Computed values

Fe7Ni3 (space group C2/m) by r2SCAN meta-GGA -> volume per atom 11.5 Å³ per atom
Ba₂V₂Te₂O₁₁ (space group P2₁/m, monoclinic) by r²SCAN+U -> volume per atom 16.4 Å³ per atom [measured: volume 16.18 Å³/atom (293 K, diffraction)]
Y₄In₄O₁₁ (space group P1, triclinic) by r²SCAN+rVV10 -> volume per atom 13.3 Å³ per atom
ordered InAs₀.₂₅P₀.₇₅ (space group P4̄3m, cubic) by r²SCAN+rVV10 -> volume per atom 26.1 Å³ per atom
Ra₂BaO₃ (space group P3̄m1, trigonal) by r2SCAN meta-GGA -> volume per atom 22.8 Å³ per atom
orthorhombic perovskite barium titanate by r²SCANh -> volume per atom 12.9 Å³ per atom [measured: volume 12.85 Å³/atom (diffraction)]
Nb₂Te₂S (space group P2₁/m, monoclinic) by r2SCAN meta-GGA -> volume per atom 23.1 Å³ per atom
Fe₄CoAl (space group P4/mmm, tetragonal) by r2SCAN meta-GGA -> volume per atom 11.9 Å³ per atom
La3Si2O (space group C2/c) by r2SCAN meta-GGA -> volume per atom 25.3 Å³ per atom
Ag₂InGaS₄ (space group I4̄, tetragonal) by HSE06 hybrid DFT -> volume per atom 23.3 Å³ per atom
LiMgNi₂Ga₂ (space group P3̄m1, trigonal) by r2SCAN meta-GGA -> volume per atom 12.8 Å³ per atom
wurtzstannite CZTS by HSE06 hybrid DFT -> volume per atom 20.2 Å³ per atom [measured: Cu2ZnSnS4 (I-4): volume 20.02 Å³/atom (293 K, diffraction)]